First-principles data

compound, space group, case, theory, remark, result, experimental value
SnSe₂, #122, -, r2SCAN+rVV10, -, ω_max 256 1/cm; highest zone-centre LO frequency 253 1/cm; ⟨ωph⟩ 135 1/cm; Debye temperature θD from the average phonon frequency 258 K; width of the widest forbidden frequency range between phonon bands 52 1/cm; zero-point energy 25.0 meV per atom, "SnSe2 (1T, CdI2-type, P-3m1): Debye temperature 180 K (powder, calorimetric, low-temperature heat capacity)"
AlIn₂P₃, #119, -, DFT (r2SCAN), -, highest polar longitudinal optical phonon frequency 434 1/cm, -
Ba2Mg17, R-3m, -, DFT (r2SCAN), -, resistivity ρ at 300 K 33.0 micro-ohm cm, -
BiCaO₃, #146, -, DFT (r2SCAN), signs depend on the cell's orientation, piezoelectric stress constant (e11) -0.66 C m⁻²; piezoelectric stress constant (e14) -0.15 C m⁻²; piezoelectric stress constant (e15) 0.42 C m⁻²; piezoelectric stress constant (e22) -0.26 C m⁻²; piezoelectric stress constant (e31) 1.01 C m⁻²; piezoelectric stress constant (e33) 0.80 C m⁻², -
Al₃Ta₃C, #227, -, DFT (r2SCAN), -, "single-axis rms displacement u_rms (Ta, 298 K) 0.056 Å; single-axis rms displacement u_rms (Al, 298 K) 0.068 Å; single-axis rms displacement u_rms (C, 298 K) 0.061 Å", -
Zn₃Se₂S, #9, -, DFT (r2SCAN), -, "maximum thickness-shear electromechanical coupling coefficient k² 0.0 %; highest e31,f under substrate clamping 0.04 C m⁻²; maximum harvesting FOM (e31,f)²/(ε_0ε_r) 0 GPa", -
La3NbO7, Pnma, holes, HSE06 with spin–orbit coupling, -, thermoelectric power (TEP) at 600 K with doping of 1e+18 per cubic centimetre 717 μV K⁻¹; thermoelectric power (TEP) at 600 K with doping of 1e+19 per cubic centimetre 518 μV K⁻¹; thermoelectric power (TEP) at 600 K with doping of 1e+20 per cubic centimetre 321 μV K⁻¹; thermoelectric power (TEP) at 600 K with doping of 1e+21 per cubic centimetre 132 μV K⁻¹, -
ZrBa₂Se₂S₂, #139, free carriers (electrons), HSE06 with spin–orbit coupling, -, peak relaxation-time-normalized power factor at 300 K 7.1 ×10¹⁰ W/(m K² s); peak relaxation-time-normalized power factor at 600 K 14 ×10¹⁰ W/(m K² s); peak relaxation-time-normalized power factor at 900 K 20 ×10¹⁰ W/(m K² s), -